Simulation summary

Compound  Symmetry  Case  Theory  Volume [Å³/atom]  lab value
GeSi3C3Sn  Cm, #8  -  DFT (LDA)  13.4  -
Cu2Te2S  C2/m, #12  +3% equibiaxial strain in (001)  DFT-PBEsol  22.1  -
strontium carbonate  R3m, #160  uniaxial [1-100] strain of -1%  r2SCAN+D3(BJ)-ATM  12.6  unstrained SrCO3 (Pnma): volume = 12.95 Å³/atom (diffraction)
BeCd4S5  I-4m2, #119  -  r2SCAN+SOC  22.8  -
Ga2Cu2ScCa  P-3m1, #164  -  HSE12  19.0  -
CaSrBa2S4  Cmmm, #65  -  DFT-PBEsol  28.4  -
GaFe7  I4/mmm, #139  +1.5% equibiaxial strain in (110)  DFT-PBEsol  11.4  -
Cu3Pt2  R-3m, #166  -2.4% equibiaxial strain in (0001)  hybrid DFT (HSE06)  13.0  -
rock-salt CaSe  Fm-3m  +1% uniaxial strain along [111]  DFT-PBEsol  25.4  -
AuPdRhZr  Pmmm, #47  uniaxial [010] strain of -0.8%  SOGGA  15.7  -
ZrNbCSn  P-3m1, #164  -  PET-MAD-S 1.6 (machine-learned potential)  17.1  -
AgMg4Zn  Cmmm  -  DFT (r2SCAN)  19.3  -
GaAlSc2N4  C2/m, #12  -1.2% equibiaxial strain in (001)  DFT (r2SCAN)  10.0  -
TlKRb2I4  P2/m, #10  -  N12  47.7  -
CuHf2C  P6_3/mmc, #194  -  MS-B86bl  15.2  -
MoHfB4  Immm, #71  -  rev-vdW-DF2  9.3  -